First-principles data

Cs2CaZn2SeS3 [Cm, no. 8] by DFT (PBEsol) → electron effective mass m* 0.27 m₀
La2Ir2AlGa2 [Cm] by DFT (r2SCAN) → mean atomic volume 21 A^3/atom
Ta2Nb2Cr6CoNi [P2/m] by DFT (PBEsol) → Ni–neighbour distance averaged over the 6 closest atoms 2.468 angstrom
PdSnSe3, sheet by hybrid DFT (HSE06) (remark: doubtful: the average over energy may be far from the value at the Fermi level itself, and can even change the other way) → density of states N(E) averaged over approximately EF ± 0.4 eV 0.315 states/eV per atom
In3N2P [P3m1, no. 156], neutral vacancy on the N sublattice (site 2 of 4), 36-atom cell by HSE12s → density of states N(E) averaged over approximately EF ± 0.4 eV 0.117 states/eV per atom
L12 FePt3 [Pm-3m] by EAM (force field) → mean atomic volume 14 A^3/atom [experimental value: volume 14.42 Å³/atom (diffraction)]
HfMoNi6 [P-6m2, no. 187], Co at the Ni position (site 1 of 2), 1 in 18 by hybrid DFT (HSE06) → density of states N(E) averaged over approximately EF ± 0.4 eV 0.398 states/eV per atom
V11Cr [Cmmm], (010) surface, 12.5 Å film by r2SCAN+rVV10 → E_vac − EF 5.0 eV